crystal, space group, case, method, remark, top optical phonon [cm⁻¹], lab value
RhLaPoO6, P312, -, DFT-r2SCAN, without LO-TO splitting, 646, -
Na2SrSbF, P4/mmm, -, DFT (LDA), without LO-TO splitting, 258, -
wurtzite BeO, -, -, DFT-r2SCAN, without LO-TO splitting, 897, "highest zone-centre phonon = 1097 cm⁻¹ (bromellite, Raman)"
Al3GaIn4P8, I-4m2, -, DFT-PBEsol, without LO-TO splitting, 414, -
GaAgO2, I-42d, -, SevenNet-0 (machine-learned potential), without LO-TO splitting, 685, "GaAgO2 (3-layer polytype, R-3m): highest zone-centre phonon = 674 cm⁻¹ (powder, Raman)"
Li2GaRhO4, P2/m, on the lattice of Li2InRhO4, DFT-PBEsol, without LO-TO splitting, 508, -
RbCl2F, P4/mmm, -, DFT-r2SCAN, without LO-TO splitting, 446, -
rhombohedral InSe, -, at 4 GPa, rev-vdW-DF2, without LO-TO splitting, 235, "InSe (gamma (layered), R3m) at ambient pressure: highest zone-centre phonon = 227 cm⁻¹ (Raman)"
PtSnZrS6, P3m1, +2.25% shear strain between [11-20] and [1-100], r2SCAN+D3(BJ), without LO-TO splitting, 368, -
YCaSeS, R3m, +1.2% shear strain between [0001] and [1-100], DFT-HSE06, without LO-TO splitting, 281, -
BeS, P-3m1, "-3% biaxial strain in the (0001) plane, other dimensions held", rVV10, without LO-TO splitting, 635, -
C49 HfSi2, Cmcm, +1.5% biaxial strain in the (010) plane, PET-OMat-S (machine-learned potential), without LO-TO splitting, 399, -
Zn6Au2CuNb3, Cmmm, -, DFT-PBEsol, without LO-TO splitting, 237, -
Bi2Se3, R-3c, -, DFT-PBEsol, without LO-TO splitting, 171, "Bi2Se3 (rhombohedral, R-3m): highest zone-centre phonon = 174 cm⁻¹ (Raman spectroscopy)"
Pt2TiYCa, I-4m2, -, DFT-HSE06, without LO-TO splitting, 243, -
Li3PSe4, P-43m, -, PET-OMAD-S (machine-learned potential), without LO-TO splitting, 454, -
YLaK2O4, P2/m, -, DFT-PBEsol, without LO-TO splitting, 479, -
Ag5Al, P4/mmm, +0.75% uniaxial strain along [100], DFT-r2SCAN, without LO-TO splitting, 242, -
AlNi2Pd, P4/mmm, -, MACE-MPA-0 (machine-learned potential), without LO-TO splitting, 271, -
AgPdZn3, C2/c, -, DFT-PBEsol, without LO-TO splitting, 213, -
IrVGe, F-43m, -, DFT-PBEsol, without LO-TO splitting, 235, -
TiNbMoZn, P4mm, "-3% uniaxial strain along [001], other dimensions held", DFT-PBEsol, without LO-TO splitting, 294, -
CrB-type NbB, Cmcm, "+4.5% biaxial strain in the (010) plane, other dimensions held", PET-OMat-S (machine-learned potential), without LO-TO splitting, 506, -
ordered Mg0.8Zn0.2Te, R3m, -, SevenNet-l3i5 (machine-learned potential), without LO-TO splitting, 239, -